| Formula | Space group | Functional | Remark | Atomic volume [Å^3/atom] | measured |
|---|---|---|---|---|---|
| monoclinic ordered Cd<sub>0.125</sub>Hg<sub>0.125</sub>Zn<sub>0.75</sub>Te<sub>0.875</sub>Se<sub>0.125</sub> | Cm | DFT-r2SCAN | - | 29 | - |
| rhombohedral VTiZr<sub>2</sub>N<sub>4</sub> | R3m | DFT-PBEsol | - | 10 | - |
| BaCu2InSe3S | Cm | DFT-PBEsol | - | 24 | - |
| Pt3O4 | Pm-3n | SevenNet-l3i5 (machine-learned potential) | - | 13 | - |
| monoclinic RhTi<sub>2</sub>S<sub>4</sub> | C2/m | DFT-r2SCAN | - | 17 | - |
| Ti4CoIr3As4 | P-43m | DFT-HSE06 | - | 16 | - |
| orthorhombic BaRbBr<sub>3</sub> | Pmmn | r2SCAN+rVV10 | - | 39 | - |
| monoclinic ordered GaTe<sub>0.5</sub>S<sub>0.5</sub> | Cm | vdW-DF2 | - | 30 | - |
| triclinic SnInCuTe<sub>3</sub>Se | P1 | DFT-HSE06 | - | 32 | - |
| orthorhombic ordered In<sub>0.125</sub>Ga<sub>0.125</sub>Al<sub>0.75</sub>P<sub>0.5</sub>As<sub>0.5</sub> | Imm2 | DFT-PBEsol | - | 22 | - |
| tetragonal TaYO<sub>4</sub> | I4<sub>1</sub>/amd | DFT-r2SCAN | - | 15 | TaYO4 (P2/c): volume = 12.25 Å³/atom (diffraction) |
| Na2MoF6 | P-31m | DFT-r2SCAN | - | 13 | - |
| monoclinic In<sub>10</sub>Al<sub>2</sub>Fe<sub>9</sub> | C2 | DFT-PBEsol | - | 16 | - |
| CoPt4 | I4/m | DFT-PBEsol | - | 14 | - |
| RbLi2BrCl2 | Immm | DFT-PBEsol | - | 24 | - |
| cubic RhLiNa<sub>2</sub>H<sub>6</sub> | Fm-3m | DFT-HSE06 | - | 9 | - |
| monoclinic CuCo<sub>6</sub> | C2/m | MEAM (force field) | - | 11 | - |
| monoclinic ordered Ga<sub>0.6</sub>Al<sub>0.4</sub>As<sub>0.6</sub>Sb<sub>0.4</sub> | Cm | PET-MAD-S 1.6 (machine-learned potential) | - | 25 | - |
| trigonal In<sub>6</sub>N<sub>3</sub>PAs<sub>2</sub> | P31m | PET-OMAD-S (machine-learned potential) | - | 21 | - |
| orthorhombic MnSc<sub>3</sub>C<sub>3</sub> | Cmcm | DFT-r2SCAN | - | 13 | - |
| monoclinic VRbCl<sub>6</sub> | C2/m | DFT-PBEsol | - | 28 | - |
| hexagonal Al<sub>2</sub>Fe<sub>3</sub>Si | P6<sub>3</sub>/mmc | MACE-MPA-0 (machine-learned potential) | - | 12 | - |
| Sr2MgS2I2 | I4/mmm | N12 | - | 29 | - |
| hexagonal LaH<sub>3</sub>O<sub>3</sub> | P6<sub>3</sub>/m | MS1 | - | 10 | - |
| monoclinic BiIn<sub>2</sub>Ba<sub>3</sub>Sb<sub>3</sub> | Cm | MACE-MPA-0 (machine-learned potential) | - | 38 | - |
| ZrTiGe2Te2 | P4mm | DFT-PBEsol | - | 20 | - |
| orthorhombic Al<sub>4</sub>CuAgPt<sub>2</sub> | Pmm2 | DFT-r2SCAN | - | 15 | - |
| MnP-type PdSi | - | DFT-r2SCAN | - | 15 | volume = 14.51 Å³/atom (diffraction) |
| hexagonal In<sub>2</sub>PdLa<sub>6</sub> | P-62m | N12 | - | 31 | - |
| tetragonal ordered Ti<sub>2</sub>Mo<sub>0.5</sub>W<sub>0.5</sub>P<sub>2</sub> | P4/m | DFT (LDA) | - | 14 | - |
| orthorhombic Cu<sub>2</sub>PtY<sub>3</sub>Cd<sub>2</sub>Mg | Amm2 | DFT-r2SCAN | - | 21 | - |
| orthorhombic Al<sub>2</sub>CuAu<sub>6</sub> | Fmmm | EAM (force field) | doubtful: it relaxed to a cell whose proportions differ from the given one's by over 8% | 16 | - |